First-principles data

## TcTi2O6 (P2/m)
DFT (r2SCAN) results
formation energy per atom: -2.8 eV per atom

## RuCrBaH7 (P42/mmc)
hybrid DFT (HSE06) results
theoretical smallest direct gap: 0.46 eV

## CrCaSb (P4/nmm), couplings: orders-hse06, transition: Néel, kelvin: 300
UppASD on a fit to orders in HSE06 results
frequency of the highest-energy spin-wave excitations at room temperature: 32.1 THz
highest-energy magnon linewidth at room temperature: 2.3 THz
antiferromagnetic ordering temperature T_N taken for the spin dynamics: 658 K

## Pb2MgIrO6 (C2/m)
hybrid DFT (HSE06) results
theoretical E_gap: 0.6 eV

## BiVTa2 (P4/nmm)
r²SCAN+rVV10 results
largest atomic magnetic moment: 1.35 μB
μ_0M_s: 0.00 T
absolute value of the spin polarization at E_F: 0.00 %
lowest energy among non-FM spin configurations, referenced to FM: -56 meV per magnetic atom

## CPN3 (R32)
r²SCAN+rVV10 results
net spin moment: 0.0 μB/atom

## WSc3N5 (R-3m)
DFT (r2SCAN) results
formation energy per atom: -1.6 eV per atom

## Y3CaNa3Te7 (R3m)
r²SCAN+rVV10 results
volume per atom: 31 Å3/atom

## Mn3CaGe (Pm)
DFT (r2SCAN) results
volume per atom: 21 Å3/atom

## Ga5RuO4 (C2/m)
DFT (r2SCAN) results
mass density: 7.05 g/cc
E_hull (compound itself excluded from the hull): 79 meV atom⁻¹
N(E_F): 0.08 per eV per atom

## AlNi2O4 (Fd-3m), (100) facet
DFT (r2SCAN) results
workfunction: 5.6 eV

## bismuth orthoniobate (P3)
DD-r²SCANH with spin-orbit coupling results
DD-r2SCANH minimum direct gap minus fundamental gap: 0.55 eV

## Sn2Te2S (R-3m)
rev-vdW-DF2 results
volume per atom: 29 Å3/atom

## Zn2Ni2CoP2S2 (Amm2)
r²SCAN+rVV10 results
remark: the magnetic order is undecided
net spin moment: 0.0 μB/atom

## Hf2GeO2 (P-1)
DFT (r2SCAN) results
mass density: 10.70 g/cc
E_hull (compound itself excluded from the hull): 76 meV atom⁻¹
cohesive energy: 6.94 eV per atom
N(E_F): 0.14 per eV per atom

## PbMgCd4O8H6F4 (Pm)
GW (G0W0 from HSE06) results
theoretical E_gap: 3.4 eV

## ordered Hg0.6Cd0.4Te (P3221)
DFT (r2SCAN) results
formation energy per atom: -0.3 eV per atom

## HgGeTe2 (R-3m)
r²SCAN+rVV10 results
net spin moment: 0.0 μB/atom

## Fe5MnBi3BaK2O15 (P-1)
DFT (r2SCAN) results
modulus of rigidity (G): 30 GPa
elastic modulus: 79 GPa

## Os2RuO6 (Pnnm), (211) facet
DFT (r2SCAN) results
workfunction: 5.3 eV

## SnPb7Te8 (Fm-3m)
r²SCAN+rVV10 results
modulus of rigidity (G): 28 GPa
elastic modulus: 70 GPa

## Mn7Nb2Ti3 (P-3m1)
DFT (r2SCAN) results
bulk modulus K: 89 GPa

## Sn2Mo3Ti (C2/m)
DFT (r2SCAN) results
formation energy per atom: -0.1 eV per atom

## CoSiTe4 (C2/m)
r²SCAN+rVV10 results
volume per atom: 30 Å3/atom

## GeIrO4 (I41md)
DFT (r2SCAN) results
volume per atom: 10 Å3/atom

## Hg2XeF6 (Cmce)
DFT (r2SCAN) results
net spin moment: 0.0 μB/atom

## RuSb (Pnma), (011) facet
DFT (r2SCAN) results
workfunction: 4.8 eV

## SrZrB2O6 (R-3c)
r²SCAN, from the elastic constants results
polycrystalline P-wave velocity V_P: 6.40 km s⁻¹
polycrystalline shear wave velocity v_s: 3.20 km s⁻¹
Θ_D (elastic): 443 K

## Mg5La3Ca (P4/nmm)
DFT (r2SCAN) results
remark: the magnetic order is undecided
net spin moment: 0.0 μB/atom

## BaB8 (Im-3m)
DFT (r2SCAN) results
bulk modulus K: 148 GPa

## orthorhombic dibarium silicate (Pnma)
DFT (r2SCAN) results
volume per atom: 16 Å3/atom
measured: volume = 15.84 Å³/atom (diffraction)

## TmWO7P (P212121)
r²SCAN+rVV10 results
remark: 4f moments left out
net spin moment: 0.0 μB/atom